crystal & symmetry & case & functional & remark & result & expt. \\
\hline
Si4GeSn3 & P2 & - & revTPSS & - & atomic volume 26 Å^3/atom & - \\
Ti4Nb2C3N3 & Pm & +1.6% biaxial strain in the (001) plane, other dimensions held & MS2 & - & theoretical band gap 0.0 eV & - \\
ScGaO3 & R3c & uniaxial ε_[0001] = -3%, ε_⊥ = 0 & GLLB-SC & doubtful & hole eff. mass (directional harmonic avg.) 1.104 m0 & - \\
L12 Ag3Au & - & - & PBEsol & - & heat of formation 0.0 eV per atom & - \\
Th & Fm-3m & started as I4/mmm & r²SCAN+rVV10 & doubtful & structural energy difference ΔE relative to the fcc phase -13.53 meV atom⁻¹ & - \\
In4Se3S & P3m1 & - & LDA & - & elastic constant C13 18.05 GPa; elastic constant C33 49.11 GPa; elastic constant C44 11.29 GPa & - \\
CsNaF2 & R-3m & - & PBEsol & - & atomic volume 19 Å^3/atom & - \\
MgAl2CGe & P3m1 & - & PBE & - & heat of formation 0.1 eV per atom & - \\
SnSi2CGe2 & Imm2 & - & PBEsol & - & lattice constant a 3.614 Å; lattice parameter b 3.837 Å; length of lattice vector c 16.45 Å; density 4.835 g/cc; mean NN distance 2.226 Å; shortest center-to-vertex distance in the Sn coordination polyhedron 2.262 Å & - \\
Zn2CdGa2GeO8 & Cm & - & PBE & doubtful & hole eff. mass (directional harmonic avg.) 2.432 m0 & - \\
Ga4AlAs5 & R3m & - & PET-OMAD-S (machine-learned potential) & - & bulk modulus B 64 GPa & - \\
PbCdTe2 & R-3m & (0001) in-plane biaxial strain of -1.5% & PBEsol & - & DOS within ~0.2 eV of E_F 0.140 states/eV per atom; E_strain 3.044 meV atom⁻¹; average in-plane stress (tensile positive) -1.023 GPa & - \\
HgZnSe2 & P3m1 & (0001) in-plane biaxial strain of +2% & r2SCAN & - & E_strain 5.732 meV atom⁻¹; average in-plane stress (tensile positive) 1.781 GPa & - \\
half-Heusler ScAuSn & - & - & r2SCAN & - & shear modulus (VRH average) 50.72 GPa; aggregate Young's modulus Y (VRH) 130.3 GPa; elastic constant C11 151.0 GPa; elastic constant C12 75.66 GPa; elastic constant C44 61.91 GPa & - \\
SnSi2Ge3 & P3m1 & - & r2SCAN & doubtful: it includes the strain energy of another functional's geometry & heat of formation 0.1 eV per atom & - \\
MgAg2Al & Fm-3m & - & r2SCAN & - & DOS within ~0.2 eV of E_F 0.196 states/eV per atom; avg. Fermi velocity v_F 13.76 10⁵ m/s & - \\
Ta4GeC3 & P-43m & - & vdW-DF & - & atomic volume 17 Å^3/atom & - \\
WS2 (tungsten(IV) sulfide) & - & isolated sheet, biaxial in-plane strain ε = +2% & PBEsol & - & theoretical lowest direct band-gap energy E_dir 1.722 eV & - \\
MoCr2Si6 & C222 & (001) in-plane biaxial strain of +0.5% & PBE & - & E_strain 0.736 meV atom⁻¹; average in-plane stress (tensile positive) 1.984 GPa & - \\
Na3AlSiSe & Ima2 & - & SevenNet-0+D3(BJ) (machine-learned potential) & - & shear modulus (VRH average) 9.72 GPa; aggregate Young's modulus Y (VRH) 26.14 GPa; Poisson's ratio ν_H in the Hill approximation 0.344; polycrystalline P-wave velocity 4.182 km/s; S-wave velocity of the polycrystalline material 2.038 km/s; elastic Debye temperature θ_D 236.3 K & - \\
MgCr4O8 & F-43m & ferromagnetic order & PBEsol & doubtful: it includes the strain energy of another functional's geometry & heat of formation -2.1 eV per atom & - \\
IrMn & P4/mmm & -3% [110] uniaxial strain & LDA & - & strain averaged over the two transverse directions 1.007 % & - \\
LaTi2AlO6 & Pmn21 & - & HSE06 & - & largest atomic spin magnetic moment 0.840 Bohr magnetons & - \\
alpha-manganous sulfate & - & - & PBE & - & atomic volume 13 Å^3/atom & volume = 12.09 Å³/atom (diffraction) \\
WMoS4 & R3m & +1.5% [1-100] uniaxial strain & PBE+D3(BJ) & - & strain averaged over the two transverse directions -0.314 % & - \\
KCuTeN2 & P-4m2 & - & PBE & - & atomic volume 20 Å^3/atom & - \\
In2ScLaO6 & P-6m2 & - & PBEsol & - & heat of formation -2.3 eV per atom & - \\
LiAg7O4 & R-3m & - & mBJ & - & hole eff. mass (directional harmonic avg.) 0.734 m0 & - \\
Zr2TiSe6 & - & isolated sheet & PBE & - & VBM depth below vacuum 5.5 eV & - \\
NbWV2O8 & Pmmm & - & MACE-MPA-0 (machine-learned potential) & - & frequency of the lowest Γ-point optical mode (negative values denote imaginary frequencies) -189.4 1/cm & - \\
Mo2Ru3Co & Cm & +1.6% uniaxial strain along [010] & SevenNet-l3i5 (machine-learned potential) & - & E_strain 1.723 meV atom⁻¹; axial stress under uniaxial loading (tensile positive) 2.303 GPa & - \\
Y3InGa2N6 & P3m1 & - & PET-OMAD-S (machine-learned potential) & - & elastic constant C44 37.18 GPa & - \\